DFT results

crystal & space group & case & method & volume [Å³ per atom] & experiment \\
\hline
delta-Al$_{3}$Ni$_{2}$ & - & - & DFT-HSE06 & 13.5 & - \\
Li$_{2}$GeSe$_{2}$Te & Imm2 & -1.5% biaxial strain parallel to (001) & DFT-PBEsol & 24.9 & - \\
hexagonal delafossite YCuO$_{2}$ & - & -1.6% biaxial strain parallel to (10$\bar{1}$0) & WC & 14.9 & - \\
AlGa3N2P2 & P3m1 & - & DFT-PBEsol & 15.5 & - \\
Ti$_{2}$Pt$_{2}$NiCuAl$_{2}$ & P$\bar{4}$m2 & - & optB86b-vdW & 14.2 & - \\
AuSnSb2 & Cmmm & - & DFT (LDA) & 25.0 & - \\
InTe & R3m & - & PET-MAD-S 1.6+D3(BJ) (machine-learned potential) & 35.2 & InTe (Fm-3m): volume 29.22 Å³/atom (diffraction) \\
WMoCSi & Pmm2 & - & PET-MAD-S 1.6 (machine-learned potential) & 12.9 & - \\
Bi2Se2Te & I4/mmm & - & HISS & 29.8 & Bi2Se2Te (R-3m): volume 29.43 Å³/atom (diffraction) \\
Ti$_{2}$Ir$_{2}$BiSb & P$\bar{4}$m2 & - & optB88-vdW & 20.6 & - \\
Nb2MoPd & P4/mmm & - & revTPSS & 16.4 & - \\
ScNiAl & P6$_{3}$/mmc & - & DFT-r2SCAN & 15.9 & - \\
RbK2InCl4 & P2/m & -0.75% biaxial strain in the (001) plane & DFT-PBEsol & 31.5 & - \\
La$_{2}$InGaO$_{6}$ & R$\bar{3}$ & - & DFT-r2SCAN & 12.9 & - \\
HfRu$_{2}$P$_{2}$ & I4/mmm & - & MS-PBEl & 14.4 & - \\
TiRhCu & C2/c & +4.5% biaxial strain parallel to (010) & DFT-HSE06 & 14.7 & - \\